According to PET-OMAD-S (machine-learned potential), gamma-silicon nitride (+1.6% axial strain in the [001] direction) has a volume of 8 Å³ per atom. In the lab, unstrained Si3N4 (P63/m) shows a volume of 10.39 Å³/atom (200 K, diffraction).
At the WC level, ordered InI0.5Br0.5 (C2/m) shows a volume of 38 Å³ per atom.
At the DFT-r2SCAN level, Ba2TiSnSe6 (Fm-3m) shows a volume of 28 Å³ per atom.
At the r2SCAN+D3(BJ)-ATM level, thortveitite (scandium disilicate) (-1.5% isotropic strain within the (100) plane) shows a calculated band gap of 5.0 eV.